When CrCl3 (R-3) is measured, the ordered moment is 2.86 μB (single crystal, for Cr, 5.5 K, single-crystal neutron diffraction). When rhombohedral CrCl3 is calculated with LAK, the maximum site-projected spin moment is 2.945 Bohr magnetons.